First-principles data

- Cs3CuF6 (No. 2), at 4 GPa: DFT-PBEsol unit cell dimension a 6.222 Å, cell length b 6.262 Å, c lattice constant 6.429 Å, theoretical density 5.224 g/cc, nearest-neighbor distance averaged over all atoms 2.176 Å
- Ba2SrCa (P4mm): DFT-r2SCAN unit cell dimension a 4.971 Å, c lattice constant 9.248 Å, theoretical density 2.924 g/cc, nearest-neighbor distance averaged over all atoms 4.146 Å
- Zr4Ag (No. 139): DFT-r2SCAN unit cell dimension a 3.204 Å, c lattice constant 21.38 Å, theoretical density 7.156 g/cc, nearest-neighbor distance averaged over all atoms 3.081 Å
- SmBi2O4Cl (No. 123): DFT-PBEsol unit cell dimension a 3.872 Å, c lattice constant 8.910 Å, theoretical density 8.302 g/cc, nearest-neighbor distance averaged over all atoms 2.391 Å; vs expt.: a = 3.887, c = 8.95 Å (diffraction)
- Y2Ir2Cu (No. 71), -4.5% uniaxial strain along [010]: DFT-r2SCAN unit cell dimension a 4.297 Å, cell length b 5.420 Å, c lattice constant 8.292 Å, theoretical density 10.76 g/cc, nearest-neighbor distance averaged over all atoms 2.668 Å, shortest Y–neighbor distance in the first coordination shell 2.853 Å
- PbTi2SnO6 (No. 38), +2.4% biaxial strain in the (001) plane: DFT-r2SCAN unit cell dimension a 3.910 Å, cell length b 7.790 Å, theoretical density 6.477 g/cc, nearest-neighbor distance averaged over all atoms 1.976 Å, shortest O–neighbor distance in the first coordination shell 1.725 Å, longest O bond length in the first coordination shell 2.042 Å
- BaGa2Se2Te2 (Cccm): DFT-r2SCAN unit cell dimension a 6.581 Å, cell length b 11.92 Å, c lattice constant 11.80 Å, theoretical density 4.951 g/cc, nearest-neighbor distance averaged over all atoms 2.639 Å, average bond length from Se to its 2 closest atoms 2.437 Å
- Cd3S2Te (I-4m2): DFT-HSE06 unit cell dimension a 4.334 Å, c lattice constant 18.21 Å, theoretical density 5.137 g/cc, nearest-neighbor distance averaged over all atoms 2.612 Å, average bond length from S to its 4 closest atoms 2.576 Å
- GaO (No. 71), +3% biaxial strain in the (001) plane: DFT-PBEsol unit cell dimension a 3.376 Å, cell length b 4.094 Å, c lattice constant 8.099 Å, theoretical density 5.087 g/cc, nearest-neighbor distance averaged over all atoms 1.960 Å, shortest O–neighbor distance in the first coordination shell 1.960 Å
- orthorhombic AgCNS, -3% biaxial strain in the (001) plane: DFT-r2SCAN unit cell dimension a 6.735 Å, cell length b 10.92 Å, c lattice constant 4.356 Å, theoretical density 3.442 g/cc, nearest-neighbor distance averaged over all atoms 1.544 Å, shortest Ag–neighbor distance in the first coordination shell 2.196 Å; vs expt.: AgCNS (Pnnm): a = 7.043, b = 11.219, c = 4.083 Å (diffraction, on the paper's own axes); unstrained AgCNS (C2/c): density 3.746 g/cm³
- SiSn (No. 187), -2% biaxial strain in the (0001) plane: DFT-r2SCAN unit cell dimension a 4.148 Å, c lattice constant 7.040 Å, theoretical density 4.648 g/cc, nearest-neighbor distance averaged over all atoms 2.464 Å, shortest Si–neighbor distance in the first coordination shell 2.360 Å, longest Si bond length in the first coordination shell 2.567 Å
- chalcopyrite CuAlS2, +3% biaxial strain in the (110) plane: DFT-HSE06 unit cell dimension a 5.367 Å, c lattice constant 10.79 Å, theoretical density 3.309 g/cc, nearest-neighbor distance averaged over all atoms 2.296 Å, shortest Al–neighbor distance in the first coordination shell 2.277 Å, longest Al bond length in the first coordination shell 2.295 Å; vs expt.: unstrained CuAlS2 (I-42d): a = 5.323 Å, density 3.45 g/cm³
- LiScC (F-43m), -1% uniaxial strain along [111]: DFT-r2SCAN unit cell dimension a 5.312 Å, theoretical density 2.833 g/cc, nearest-neighbor distance averaged over all atoms 2.278 Å, shortest Li–neighbor distance in the first coordination shell 2.273 Å, longest Li bond length in the first coordination shell 2.309 Å, average strain perpendicular to the loading direction 0.314 %
- In2SeS (Cm), -1% uniaxial strain along [010]: r²SCAN+D3(BJ) unit cell dimension a 11.61 Å, cell length b 3.984 Å, theoretical density 5.568 g/cc, nearest-neighbor distance averaged over all atoms 2.591 Å, shortest Se–neighbor distance in the first coordination shell 2.669 Å, longest Se bond length in the first coordination shell 2.669 Å
- Sr3Al2As4 (C2/c), at 1.5 GPa: DFT-r2SCAN unit cell dimension a 13.43 Å, cell length b 10.39 Å, c lattice constant 6.765 Å, theoretical density 4.336 g/cc, nearest-neighbor distance averaged over all atoms 2.658 Å, shortest Sr–neighbor distance in the first coordination shell 3.045 Å; vs expt.: Sr3Al2As4 (monoclinic, C2/c) at ambient pressure: density 4.259 g/cm³ (200 K, from X-ray cell)
- low quartz (SiO2): DFT-r2SCAN unit cell dimension a 4.921 Å, c lattice constant 5.417 Å, theoretical density 2.635 g/cc, nearest-neighbor distance averaged over all atoms 1.612 Å, shortest Si–neighbor distance in the first coordination shell 1.612 Å, longest Si bond length in the first coordination shell 1.616 Å; vs expt.: a = 4.913, c = 5.405 Å (low quartz (α quartz)), density 2.65 g/cm³ (β-quartz (low-temperature, trigonal), 298 K)
- K3ScCl6 (R-3): DFT-HSE06 unit cell dimension a 7.727 Å, c lattice constant 18.09 Å, theoretical density 1.997 g/cc, nearest-neighbor distance averaged over all atoms 2.692 Å, average bond length from K to its 6 closest atoms 3.191 Å
- Ga2SbS (No. 12): DFT-PBEsol unit cell dimension a 6.532 Å, cell length b 3.764 Å, c lattice constant 6.952 Å, theoretical density 6.006 g/cc, nearest-neighbor distance averaged over all atoms 2.682 Å, average bond length from S to its 6 closest atoms 2.637 Å
- Cs3Au2Br (Immm), at 1 GPa: DFT-r2SCAN unit cell dimension a 4.998 Å, cell length b 7.099 Å, c lattice constant 15.15 Å, theoretical density 5.392 g/cc, nearest-neighbor distance averaged over all atoms 3.548 Å, shortest Br–neighbor distance in the first coordination shell 3.550 Å
- CuAgZnGeS4 (No. 82): DFT-HSE06 unit cell dimension a 5.373 Å, c lattice constant 11.25 Å, theoretical density 4.477 g/cc, nearest-neighbor distance averaged over all atoms 2.305 Å, shortest Ag–neighbor distance in the first coordination shell 2.518 Å, longest Ag bond length in the first coordination shell 2.518 Å
- Mo2WB6 (No. 166): DFT-r2SCAN unit cell dimension a 5.270 Å, c lattice constant 9.852 Å, theoretical density 9.262 g/cc, nearest-neighbor distance averaged over all atoms 1.924 Å
- Mg3ZnTe4 (No. 215): DFT-r2SCAN unit cell dimension a 6.380 Å, theoretical density 4.149 g/cc, nearest-neighbor distance averaged over all atoms 2.720 Å, shortest Te–neighbor distance in the first coordination shell 2.677 Å, longest Te bond length in the first coordination shell 2.792 Å
- CsCaSbBr6 (P312): DFT-r2SCAN unit cell dimension a 7.408 Å, c lattice constant 8.069 Å, theoretical density 3.353 g/cc, nearest-neighbor distance averaged over all atoms 2.923 Å
- TiSn2Se6 (C2/m), -3.6% uniaxial strain along [010]: r²SCAN+D3(BJ) unit cell dimension a 14.11 Å, cell length b 3.602 Å, c lattice constant 9.092 Å, theoretical density 5.660 g/cc, nearest-neighbor distance averaged over all atoms 2.617 Å, shortest Se–neighbor distance in the first coordination shell 2.569 Å